Calculated properties

## GdAg2 (I4/mmm)
r2SCAN meta-GGA results
spin magnetic moment μS on the gadolinium atom: 7.15 μB

## jeppeite (potassium hexatitanate)
r²SCAN+rVV10 results
volume per atom: 13 Å³ per atom
experiment: volume 12.73 Å³/atom (diffraction)

## pyrite-type NiS2 (Pa-3)
r²SCAN+rVV10 results
computed smallest direct gap: 0.79 eV

## rock-salt TiN (Fm-3m)
HSE06 hybrid DFT results
elastic stiffness c33: 649 GPa
elastic stiffness c44: 187 GPa
elastic stiffness c66: 187 GPa
experiment: C44 163 GPa (cubic)

## sodium beta-alumina (NaAl11O17)
HSE06 hybrid DFT results
lattice constant a: 5.590 angstrom
cell parameter along the c axis: 22.569 angstrom
experiment: a = 5.602, c = 22.626 Å (diaoyudaoite, single crystal)

## hexagonal vanadium diboride
RPBE results
magnetic moment per atom: 0.0 μB/atom

## L21 Ni2HfAl
r²SCANh results
volume per atom: 14 Å³ per atom

## bcc iron
r²SCAN+rVV10 results
isotropic shear modulus: 69.2 GPa
tensile modulus (isotropic): 184 GPa
effective isotropic Poisson ratio: 0.332
elastic stiffness c11: 233 GPa
elastic stiffness c12: 157 GPa
elastic stiffness c13: 157 GPa
experiment: shear modulus 81.2 GPa (polycrystal, 10 MHz pulse-echo), Young's modulus 197 GPa (298 K), Poisson's ratio 0.29 (α, 298 K), C11 237 GPa (bcc, 250 K), C12 136 GPa (bcc, single crystal, 300 K, adiabatic)

## Tl3CuNb2Se12 (#14)
r²SCAN+D3 results
remark: D3 may have made this false
lattice constant a: 9.614 angstrom
b lattice parameter: 13.313 angstrom
cell parameter along the c axis: 16.989 angstrom
angle β between lattice vectors a and c: 117.89 degrees

## Dy2S3 (dysprosium(III) sulfide) (#62)
BLYP results
volume per atom: 23 Å³ per atom
experiment: volume 21.40 Å³/atom (diffraction)

## monoclinic CuF2 (P21/c)
r2SCAN meta-GGA results
formation energy per atom: -1.8 eV/atom
experiment: formation enthalpy -542.7 kJ/mol (298 K)

## CsLaP4O12 (P21)
r2SCAN meta-GGA results
computed smallest direct gap: 6.07 eV

## K3GdF6 (#14)
B3LYP results
lattice constant a: 6.421 angstrom
b lattice parameter: 6.681 angstrom
cell parameter along the c axis: 11.123 angstrom
angle β between lattice vectors a and c: 123.96 degrees
experiment: a = 6.376, b = 6.592 Å (single crystal, single-crystal X-ray diffraction, on the paper's own axes)

## zincochromite (zinc chromite)
BLYP results
bulk elastic modulus: 166 GPa
experiment: bulk modulus 183.1 GPa (spinel)

## MgCu2-type lanthanum dialuminide
rev-vdW-DF2 results
volume per atom: 22 Å³ per atom

## Ba2SmInTe5 (Cmc21)
DFT-LDA results
volume per atom: 34 Å³ per atom
experiment: volume 35.76 Å³/atom (153 K, diffraction)

## 2H-WSe2 (P63/mmc), on the r2SCAN+rVV10 structure
an optimally tuned hybrid with spin-orbit coupling results
computed smallest direct gap: 1.61 eV
experiment: smallest direct gap 1.62 eV (spectroscopic ellipsometry)

## Li2EuGeS4 (I-42m)
BEEF-vdW results
lattice constant a: 6.549 angstrom
cell parameter along the c axis: 7.931 angstrom
experiment: a = 6.545, c = 7.696 Å (tetragonal, 173 K)

## Ca4GdO(BO3)3 (Cm)
r²SCANh results
elastic stiffness c33: 170 GPa
elastic stiffness c44: 29.8 GPa
elastic stiffness c66: 53.9 GPa

## KTiO(AsO4) (potassium titanyl arsenate) (#33)
B3LYP results
computed smallest direct gap: 5.25 eV
experiment: optical gap 3.29 eV (along a, polarized transmission)

## tetragonal zircon BiVO4 (I41/amd)
PBE+D3 results
bulk elastic modulus: 117 GPa
experiment: BiVO4 (C2/c): bulk modulus 150 GPa

## cubic strontium fluoride
DFT-LDA results
longitudinal sound speed: 5.44 km s⁻¹
vT: 2.87 km s⁻¹
θ_Debye: 386 K
experiment: longitudinal speed of sound 5.249 km/s (fluorite, 298 K, Hill average of single-crystal constants, ultrasonic pulse), transverse speed of sound 2.852 km/s (260 K, Hill average of single-crystal elastic constants), Debye temperature 380 K

## rock-salt silver chloride (#225)
revTPSS results
isotropic shear modulus: 5.64 GPa
tensile modulus (isotropic): 16.3 GPa
effective isotropic Poisson ratio: 0.445
elastic stiffness c11: 71.1 GPa
elastic stiffness c12: 38.8 GPa
elastic stiffness c13: 38.8 GPa
experiment: shear modulus 7.1 GPa, Young's modulus 20 GPa, Poisson's ratio 0.41 (cerargyrite), C11 75.85 GPa (single crystal, 20 K, ultrasonic), C12 36.2 GPa (single crystal, 293 K, ultrasonic)

## CeB6 (Pm-3m)
GGA-PBEsol results
isotropic shear modulus: 121 GPa
tensile modulus (isotropic): 297 GPa
effective isotropic Poisson ratio: 0.223
elastic stiffness c11: 503 GPa
elastic stiffness c12: 16.8 GPa
elastic stiffness c13: 16.8 GPa
experiment: C11 508 GPa (CsCl-type), C12 19 GPa (CsCl-type)

## Co2TiSi (Fm-3m)
rev-vdW-DF2 results
volume per atom: 12 Å³ per atom

## zinc-blende aluminum phosphide
revPBE results
remark: without LO-TO splitting
maximum zone-center phonon frequency (no LO-TO splitting): 422 cm-1
experiment: zone-centre TO phonon 440 cm⁻¹ (300 K)

## Li2PbGeS4 (#121)
GGA-PBEsol results
lattice constant a: 6.499 angstrom
experiment: a = 6.522, c = 7.76 Å (tetragonal, 173 K)

## alpha-zirconium
r2SCAN meta-GGA results
longitudinal sound speed: 4.83 km s⁻¹
vT: 2.53 km s⁻¹
θ_Debye: 293 K
experiment: longitudinal speed of sound 4.65 km/s (polycrystal, 293 K), transverse speed of sound 2.25 km/s (polycrystal, 293 K), Debye temperature 290 K (calorimetric, limit T to 0 K)

## hexagonal diiron phosphide
r²SCAN+rVV10 results
formation energy per atom: -0.3 eV/atom
experiment: formation enthalpy -39 kcal/mol (298 K)

## MgFe2O4 (magnesium ferrite) (#74)
HSE06+D3 results
remark: D3 may have made this false
isotropic shear modulus: 86.6 GPa
tensile modulus (isotropic): 226 GPa
effective isotropic Poisson ratio: 0.306
experiment: MgFe2O4 (alloy, Fd-3m): shear modulus 80.1 GPa (ultrasonics at 300 MPa)

## cubic barium stannate (#221)
r2SCAN meta-GGA results
formation energy per atom: -2.5 eV/atom

## Cs3Bi2I6Cl3 (#164)
HSEsol results
computed smallest direct gap: 2.64 eV
experiment: optical gap 2.07 eV